First-principles data

## trigonal ordered AlAs0.5Sb0.5 [P3m1]
GGA-PBEsol results
shear modulus (Hill average): 31.91 GPa
Young's modulus (Hill average): 81.48 GPa
elastic constant C11: 106.9 GPa
elastic constant C12: 41.26 GPa
elastic constant C13: 31.13 GPa
elastic constant C33: 126.5 GPa

## trigonal HfZr2S6 [P-3m1], (11-20)-oriented surface, 7.0 Å thick
GGA-PBE results
electron affinity: 4.72 eV

## Mo2V2Se3Te5 [Pm], sheet, 1 layer
PBE+D3(BJ) results
energy of formation: -0.31 eV/atom

## trigonal magnesium tin nitride [P3m1], (11-20)-oriented surface, 3.5 Å thick
SevenNet-0+D3(BJ) (machine-learned potential) results
surface energy: 1.38 J/m2

## orthorhombic Rb2SnO2 [P212121]
r2SCAN+D3(BJ) results
volume: 23.7 Å³/atom
experiment: volume = 24.10 Å³/atom (diffraction)

## AgBiPCl, 2D sheet, with +1% equibiaxial strain applied in the sheet plane
GGA-PBEsol results
remark: doubtful
ionization energy: 3.99 eV

## monoclinic ordered WS1.5Se0.5 [Pm]
HSE06@PBE results
calculated band gap: 1.36 eV

## tetragonal silicon disulfide [I-42d], (110)-oriented surface, 7.6 Å thick
MACE-MPA-0 (machine-learned potential) results
surface energy: 0.48 J/m2

## monoclinic Pd2PtNi3Ge2Si [Pm]
PET-OMat-S (machine-learned potential) results
energy of formation: -0.45 eV/atom

## Zn2SeTe [P3m1]
PET-MAD-S 1.6 (machine-learned potential) results
volume: 25.6 Å³/atom

## monoclinic Bi4SeS3I4 [Pm]
AM05 results
remark: doubtful: it relaxed to a cell whose proportions differ from the given one's by over 8%
mean electron mass: 0.52 m_e

## trigonal Sn2GeSeTe2 [P3m1]
r²SCAN results
volume: 29.7 Å³/atom